First-principles data

Task: estimate the PET-OMAD-S (machine-learned potential) result for trigonal GaB$_{2}$As$_{2}$Sb (P3m1, trigonal).
Answer: shear modulus (Hill average) 56.42 GPa, Young's modulus (Hill average) 140.2 GPa, elastic constant C11 165.6 GPa, elastic constant C12 52.20 GPa, elastic constant C13 44.19 GPa and elastic constant C33 205.9 GPa

Q: What does DFT (LDA) give for monoclinic Nb$_{2}$WTiO$_{8}$ (Pm, monoclinic)?
A: The density of states within about 0.4 eV of the Fermi level is 0.487 states/eV per atom.

Task: estimate the DFT-PBEsol result for trigonal NaSbSeTe (P3m1, trigonal).
Answer: hole mass (harmonic mean over directions) 0.083 m_e

Task: estimate the DFT-r2SCAN result for SrBaHfTiO6 (P4/mmm) (on the lattice of SrBaHfZrO6).
Answer: mean electron mass 0.77 m_e

Task: estimate the PET-MAD-S 1.6 (machine-learned potential) result for SnPb2S3 (Immm).
Answer: volume 26.1 Å³/atom

In experiments on unstrained InP (zinc blende, F-43m), the highest zone-centre phonon is 302 cm⁻¹ (confocal micro-Raman).
Q: What does GFN1-xTB (tight binding) give for zinc-blende InP (F-43m, cubic) (uniaxial strain ∥ [110]: -1%) (remark: without LO-TO splitting)?
A: The top optical phonon is 335 cm-1.

Q: What does DFT (LDA) give for ZrW2HfSi4 (Pmm2) (at 4 GPa)?
A: The density of states within about 0.2 eV of the Fermi level is 0.385 states/eV per atom.

Q: What does DFT-PBEsol give for Zn3PAs (Pmm2)?
A: The density of states within about 0.2 eV of the Fermi level is 0.116 states/eV per atom.

Task: estimate the DFT-PBE result for tetragonal Sn$_{2}$CGe (P-4m2, tetragonal).
Answer: density of states at the Fermi level 0.132 states/eV per atom

Task: estimate the DFT-PBEsol result for A7 Sb (remark: doubtful).
Answer: density of states within about 0.4 eV of the Fermi level 0.167 states/eV per atom

Task: estimate the rev-vdW-DF2 result for a two-dimensional crystal of ordered W$_{0.5}$Mo$_{0.5}$S$_{2}$.
Answer: lowest optical phonon at the zone centre (negative if imaginary) 143.9 cm⁻¹

Task: estimate the PET-MAD-S 1.6 (machine-learned potential) result for trigonal InGa$_{2}$Al$_{3}$Sb$_{6}$ (P31m, trigonal).
Answer: volume 30.1 Å³/atom

Q: What does DFT-PBE give for tetragonal Na$_{3}$AuCl$_{4}$ (I4/mmm, tetragonal)?
A: The volume is 22.7 Å³/atom.

Task: estimate the DFT (LDA) result for Zn2SSe (P3m1).
Answer: mean electron mass 0.14 m_e

Task: estimate the HSEsol result for trigonal Mn$_{2}$Sb$_{2}$Te$_{5}$ (P-3m1, trigonal) (+3% [1-100]/[0001] shear strain).
Answer: net moment 1.11 μB/atom

Task: estimate the PBE+D4 result for cubic perovskite CsCdF3 (Pm-3m) (+3.6% shear strain between [001] and [110]).
Answer: energy relative to the unstrained cell 1.678 meV/atom and shear stress 0.794 GPa

Q: What does DFT-PBE give for rhombohedral ordered Mg$_{0.5}$Zn$_{0.5}$S (R-3m, rhombohedral)?
A: The density is 3.702 g/cm³, the mean distance to the nearest neighbour is 2.573 Å, the lattice constant a is 3.658 Å, the lattice constant c is 17.86 Å and the mean distance from the Mg site to its 6 nearest neighbours is 2.607 Å.

Task: estimate the HSE06@PBE result for a two-dimensional crystal of ordered HfSe$_{0.25}$S$_{1.75}$.
Answer: ionization energy 6.69 eV

Task: estimate the SevenNet-l3i5 (machine-learned potential) result for Pb2AlTaO6 (P4/mmm) (remark: without LO-TO splitting).
Answer: top optical phonon 703 cm-1

Q: What does PET-OMAD-S (machine-learned potential) give for α′-Ag$_{3}$In?
A: The bulk modulus is 94 GPa.

Measurements on GaAs (P63mc) find a highest zone-centre phonon of 267 cm⁻¹ (nanostructure, Raman scattering at room temperature).
Q: What does Tersoff (force field) give for wurtzite GaAs (under biaxial strain of -3% in the (0001) plane) (remark: without LO-TO splitting)?
A: The top optical phonon is 366 cm-1.

Task: estimate the DFT-PBE result for rhombohedral ordered AlAs$_{0.5}$Sb$_{0.5}$ (R3m, rhombohedral) (under biaxial strain of -1.6% in the (0001) plane).
Answer: lattice constant a 4.163 Å, lattice constant c 20.94 Å, density 3.974 g/cm³, mean distance to the nearest neighbour 2.528 Å, shortest distance from Al to its first shell of neighbours 2.485 Å and longest distance from Al to its first shell of neighbours 2.686 Å

Task: estimate the DFT-PBE result for TiSiO4 (F-43m).
Answer: lowest optical phonon at the zone centre (negative if imaginary) 25.56 cm⁻¹

Task: estimate the DFT-PBEsol result for CdHg3Zn2S6 (P3m1).
Answer: energy of formation -0.43 eV/atom

Q: What does LAK give for HfSnS2Se2 (P2/m) (+1% biaxial strain in the (100) plane)?
A: The density of states at the Fermi level is 0.027 states/eV per atom.

Q: What does DFT-r2SCAN give for monoclinic ordered In$_{0.25}$Al$_{0.75}$N (Cm, monoclinic) (uniaxial strain ∥ [010]: -1.5%)?
A: The lattice constant a is 11.81 Å, the lattice constant b is 3.154 Å, the lattice constant c is 5.600 Å, the density is 4.536 g/cm³, the mean distance to the nearest neighbour is 1.911 Å and the shortest distance from N to its first shell of neighbours is 1.852 Å.

Task: estimate the DFT-PBE result for rhombohedral SrMgBr$_{4}$ (R-3m, rhombohedral) (remark: without LO-TO splitting).
Answer: top optical phonon 252 cm-1

Task: estimate the DFT (LDA) result for ordered Hg0.5Zn0.5Se0.25S0.25Te0.5 (Pmm2).
Answer: lattice constant a 4.250 Å, lattice constant b 16.69 Å, lattice constant c 5.984 Å, density 7.027 g/cm³ and mean distance to the nearest neighbour 2.492 Å

Q: What does DFT-PBEsol give for monoclinic InGa$_{2}$Al$_{3}$As$_{6}$ (Cm, monoclinic)?
A: The volume is 23.7 Å³/atom.

Task: estimate the DFT-PBEsol result for rhombohedral LiCuBi$_{2}$S$_{6}$ (R3, rhombohedral) (under biaxial strain of +1.2% in the (0001) plane).
Answer: lattice constant a 6.599 Å, lattice constant c 16.87 Å, density 5.330 g/cm³, mean distance to the nearest neighbour 2.449 Å, shortest distance from S to its first shell of neighbours 2.367 Å and longest distance from S to its first shell of neighbours 2.781 Å

Q: What does revPBE give for monoclinic CoNiGeSi (P2$_{1}$/m, monoclinic) (under biaxial strain of +2% in the (010) plane)?
A: The density of states within about 0.2 eV of the Fermi level is 0.442 states/eV per atom, the energy relative to the unstrained cell is 3.986 meV/atom and the mean in-plane stress, positive in tension is 2.735 GPa.

Task: estimate the DFT (LDA) result for tetragonal Ba$_{3}$Mo$_{2}$O$_{7}$ (I4/mmm, tetragonal).
Answer: density of states within about 0.4 eV of the Fermi level 0.370 states/eV per atom